Computed values

At the rev-vdW-DF2 level, Al2S3 (Cc) shows a calculated smallest direct gap of 2.925 eV. Experimentally, Al2S3 (α, P61) has a band gap of 4.1 eV (300 K). At the HSE06 level, TiZrPb2O6 (P4mm, No. 99) (-1% isotropic strain within the (001) plane) shows a calculated smallest direct gap of 3.927 eV. At the B3LYP level, GeSnO4 (Cmmm, No. 65) shows a calculated smallest direct gap of 3.073 eV. According to HSE06, a 2D slab of Zr2P2ClBr (strained +2% along both in-plane axes) (remark: doubtful: the step to a band edge, which was taken from another method's bands, may not hold here) has a calculated smallest direct gap of 1.729 eV. According to MS2, Ti2N2ClBr (Pmm2) (-1.5% biaxial strain in the (001) plane) has a calculated smallest direct gap of 1.018 eV. At the HSE06@PBE level, PtHfS4 (P2/m, No. 10) shows a calculated smallest direct gap of 1.807 eV. At the GW (G0W0 from PBE) level, InGaP2 (P3m1) (+1.6% biaxial strain in the (0001) plane, other dimensions held) shows a calculated smallest direct gap of 1.063 eV. Measurements on unstrained Ga0.5In0.5P (alloy, F-43m) find a band gap of 1.9 eV (298 K, direct, random alloy (disordered Ga/In)). At the PBE+D4 level, Ba2H3NO6 (P-62m, No. 189) (under uniaxial strain of +2% in the [0001] direction) shows a calculated smallest direct gap of 2.695 eV. At the SCAN level, MgZn4O5 (I-4m2) shows a calculated smallest direct gap of 1.478 eV. As measured, Zn0.8Mg0.2O (alloy, Fm-3m) has a smallest direct gap of 4.73 eV (film, abstract says band gap). At the HSE06@PBE level, SnZnO3 (R3c, No. 161) (+3% isotropic strain within the (0001) plane) shows a calculated smallest direct gap of 2.475 eV. Experiment gives unstrained SnZnO3 (R3c) a band gap of 3.4 eV. According to LDA, SnGeSTe (Cm, No. 8) has a calculated smallest direct gap of 0.438 eV. At the PBE level, ZnMgSe2 (P63mc, No. 186) shows a calculated smallest direct gap of 1.799 eV. At the PBE0@PBE level, AlGa2N3 (P63mc, No. 186) (under +2.25% shear between [0001] and [11-20]) shows a calculated smallest direct gap of 4.477 eV. Experiment gives AlGa2N3 (alloy, P63mc) a band gap of 4.09 eV (film, photoluminescence peak). According to HSE06@PBE, Sn3SiO8 (C2/m) has a calculated smallest direct gap of 3.138 eV. According to HSE06@PBE, a 2D slab of GeP (strained -2.4% along both in-plane axes) has a calculated smallest direct gap of 2.329 eV. At the PBEsol+D3(BJ) level, AlInZnO4 (Imma, No. 74) (under uniaxial strain of -3% in the [010] direction) shows a calculated smallest direct gap of 2.322 eV. At the HSE06 level, In4Te2SeS (P3m1, No. 156) (under uniaxial strain of +1% in the [11-20] direction) (remark: doubtful: the step to a band edge, which was taken from another method's bands, may not hold here) shows a calculated smallest direct gap of 0.493 eV. According to AM05, PtCs2C2 (P-3m1, No. 164) (-2.25% isotropic strain within the (10-10) plane) has a calculated smallest direct gap of 1.012 eV. At the vdW-DF-cx level, NbTaO5 (Pm, No. 6) (under uniaxial strain of +1.5% in the [001] direction) shows a calculated smallest direct gap of 2.446 eV. According to r2SCAN+D3(BJ), MoWSe2Te2 (P-6m2, No. 187) (-0.5% isotropic strain within the (0001) plane) has a calculated smallest direct gap of 0.451 eV. At the GLLB-SC level, cubic TiBaO3 (Pm-3m, No. 221) (under uniaxial strain of +1% in the [110] direction) shows a calculated smallest direct gap of 3.708 eV. Experimentally, unstrained TiBaO3 (Pm-3m) has a band gap of 3.41 eV (thermal gap from high-temperature equilibrium conductivity (above 600 C), conductivity minimum vs PO2). According to PBEsol, Sn2GeSiO8 (I-4) (+1.6% biaxial strain in the (110) plane, other dimensions held) has a calculated smallest direct gap of 1.293 eV. At the PBE+D3 level, α-SnO shows a calculated smallest direct gap of 1.958 eV. As measured, it has a smallest direct gap of 2.5 eV. According to HSE06@PBE, MoSeS (P-6m2) has a calculated smallest direct gap of 1.973 eV. According to GW (G0W0 from PBE), ZrO2 (P42/nmc) (at 2.5 GPa) has a calculated smallest direct gap of 5.703 eV. Experiment gives ZrO2 (tetragonal, P42/nmc) a smallest direct gap of 5.87 eV (film, nanostructure, 5 nm layers in Al2O3 nanolaminate, Al2O3 absorption subtracted, optical transmission and reflection). According to HSE06@PBE, PbHfBa2O6 (P4/mmm, No. 123) has a calculated smallest direct gap of 1.758 eV. According to PBEsol+D3(BJ), a sheet of MoSTe (-1% uniaxial strain along a shortest lattice vector) has a calculated smallest direct gap of 1.619 eV. According to PBE, β-quartz SiO2 (-2.4% isotropic strain within the (0001) plane) has a calculated smallest direct gap of 5.715 eV. Experimentally, unstrained SiO2 (P42/mnm) has an optical gap of 8.75 eV (single crystal, 290 K, optical absorption threshold). At the LDA level, CdZnTe2 (P-4m2) (-3% biaxial strain in the (001) plane) shows a calculated smallest direct gap of 0.473 eV. At the PBE level, matlockite-type BaFCl (P4/nmm) shows a calculated smallest direct gap of 5.432 eV. According to AM05, HgCdS2 (Cm, No. 8) has a calculated smallest direct gap of 0.497 eV. According to PBE0@PBE, CdZnS2 (P3m1) (-2.4% biaxial strain in the (10-10) plane) has a calculated smallest direct gap of 2.940 eV.